First-principles data

| formula | space group | method | result |
|---|---|---|---|
| lanarkite-type lead oxymolybdate | - | a Pourbaix diagram (r²SCAN, with tabulated energies of ions and oxides) | largest share of its atoms other than O and H that dissolve or leave as gas from pH 5 to 9 and from 0.6 to 1 V 33 %; volume of the solids with oxygen that it turns into where it is least stable from pH 5 to 9 and from 0.6 to 1 V, over its own 0.6; largest driving force to decompose in water from pH 5 to 9 and from 0.6 to 1 V 0.06 eV per atom; log10 of its highest solubility in mol/kg from pH 5 to 9 and from 0.6 to 1 V 0.00 |
| F$_{6}$Sr$_{2}$Zn | No. 64 | a Pourbaix diagram (r²SCAN, with tabulated energies of ions and oxides) | largest share of its atoms other than O and H that dissolve or leave as gas from pH 5 to 9 and from 0.6 to 1 V 100 %; volume of the solids with oxygen that it turns into where it is least stable from pH 5 to 9 and from 0.6 to 1 V, over its own 0.2; largest driving force to decompose in water from pH 5 to 9 and from 0.6 to 1 V 0.28 eV per atom; log10 of its highest solubility in mol/kg from pH 5 to 9 and from 0.6 to 1 V 0.00 |
| lead(II) tellurite (PbTeO$_{3}$) | No. 76 | a Pourbaix diagram (r²SCAN, with tabulated energies of ions and oxides) | largest share of its atoms other than O and H that dissolve or leave as gas from pH 5 to 9 and from 0.6 to 1 V 100 %; volume of the solids with oxygen that it turns into where it is least stable from pH 5 to 9 and from 0.6 to 1 V, over its own 0.9; largest driving force to decompose in water from pH 5 to 9 and from 0.6 to 1 V 0.10 eV per atom |